| Compound | Space group | System | observed | Theory | Remark | Result |
|---|---|---|---|---|---|---|
| InPO4 | Pnma, #62 | uniaxial strain ∥ [010]: +2.4% | - | DFT-r2SCAN | - | strain energy Es 2.693 meV/atom; axial stress under uniaxial loading (tensile positive) 3.245 GPa |
| SnGe2SeTe2 | P-3m1, #164 | - | - | DFT-r2SCAN | doubtful: the gap is so narrow that the bands may be crossed or inverted | calculated lowest direct band-gap energy E_dir 0.099 eV |
| Sn2Ge2SeTe3 | Cm, #8 | -3% [001] uniaxial strain, lateral dimensions fixed | - | revPBE | - | calculated E_gap 0.22 eV |
| La2ScAlO6 | I4/m, #87 | +1.5% isotropic strain within the (100) plane | - | DFT-PBEsol | - | electron band mass 0.68 m0 |
| BaCdMoWO8 | I-4, #82 | - | - | DFT-PBE | - | electron band mass 0.90 m0 |
| SrCaRuO4 | I4mm, #107 | - | - | DFT (LDA) | - | DOS at EF 0.481 states/eV per atom; largest single-site spin moment (m_max) 0.000 μB |
| Be3MgO4 | Amm2, #38 | - | - | MACE-MPA-0 (machine-learned potential) | - | bulk elastic modulus 156 GPa |
| TaNbS3Se | P3m1, #156 | -0.8% isotropic strain within the (0001) plane | - | LDA (VWN) | - | electronic DOS in a window of about ±0.2 eV centered on the Fermi energy 0.830 states/eV per atom |
| tetragonal CaTiO3 | I4/mcm | +1.2% biaxial strain in the (001) plane | unstrained CaTiO3 (perovskite, Pnma): density 4 g/cm³ (approximate); unstrained CaTiO3 (tetragonal I4/mcm): a = 5.498, c = 7.783 Å (high-temperature phase, above 1498 K transition) | DFT-r2SCAN | - | cell parameter a 5.437 angstrom; lattice parameter c 7.737 angstrom; mass per unit volume 3.948 g/cm^3; nearest-neighbor distance averaged over all atoms 2.050 angstrom; minimum distance from Ti to its nearest neighbors 1.934 angstrom; distance from titanium to the furthest atom in its first coordination sphere 1.968 angstrom |
| ZrSSe | - | 2D slab | - | DFT-HSE06 | doubtful | CBM depth below vacuum 4.87 eV |
| TaHf4C2N3 | R-3m | +1.6% biaxial strain in the (0001) plane | - | TPSS | - | electronic DOS in a window of about ±0.2 eV centered on the Fermi energy 0.283 states/eV per atom |
| WC-type NbN | P-6m2, #187 | +2.25% isotropic strain within the (0001) plane | unstrained NbN (B1 (NaCl), Fm-3m): density 8.43 g/cm³; unstrained NbN (WC type, P-6m2): a = 2.95 Å (Nb-rich limit of homogeneity range) | DFT-PBEsol | - | cell parameter a 3.000 angstrom; lattice parameter c 2.833 angstrom; mass per unit volume 8.041 g/cm^3; nearest-neighbor distance averaged over all atoms 2.237 angstrom; minimum distance from Nb to its nearest neighbors 2.237 angstrom; distance from niobium to the furthest atom in its first coordination sphere 2.237 angstrom |
| Ni3ZnO4 | Pm-3n, #223 | - | - | SevenNet-0 (machine-learned potential) | - | single-crystal elastic constant C11 187.1 GPa; single-crystal elastic constant C12 60.19 GPa; single-crystal elastic constant C44 -7.22 GPa |
| Ca2ZrSnO6 | Pmm2, #25 | - | - | DFT-PBEsol | - | volume per atom 13.7 Å³/atom |
| La2Ni8ZnGa | P-6m2 | - | - | DFT-r2SCAN | - | volume per atom 14.6 Å³/atom |
| trigonal Se | - | -0.5% isotropic strain within the (0001) plane | unstrained Se (P3221): smallest direct gap 1.95 eV (at an unstated temperature) | r2SCAN+rVV10 | - | calculated lowest direct band-gap energy E_dir 1.169 eV |
| WMoS4 | - | sheet | - | GLLB-SC | doubtful | hole effective mass mh* harmonically averaged over directions 2.279 m0 |
| Ca2HgGa2O6 | R-3m | - | - | MACE-MPA-0 (machine-learned potential) | - | lowest q = 0 optical phonon frequency ν_opt (minus sign if imaginary) -201.1 cm-1 |
| CaCdGe | P-62m, #189 | - | - | DFT-PBE | - | volume per atom 23.6 Å³/atom |
| Mg2PdAg | P4/mmm | - | - | DFT-r2SCAN | - | electronic DOS in a window of about ±0.2 eV centered on the Fermi energy 0.328 states/eV per atom; average band velocity magnitude at EF 10.05 10⁵ m/s |
| Na2MgF4 | I4/mmm, #139 | - | - | HSE06@PBE | - | calculated E_gap 8.10 eV |
| Sc2InAlO6 | P-6m2, #187 | - | - | DFT-r2SCAN | - | hole effective mass mh* harmonically averaged over directions 1.417 m0 |
| Ge5Si3 | P3m1, #156 | uniaxial strain ∥ [1-100]: +3.6% | - | GFN1-xTB (tight binding) | - | strain energy Es 9.364 meV/atom; axial stress under uniaxial loading (tensile positive) 3.532 GPa |
| SnSiO4 | I41md, #109 | - | - | DFT (LDA) | - | calculated lowest direct band-gap energy E_dir 2.356 eV |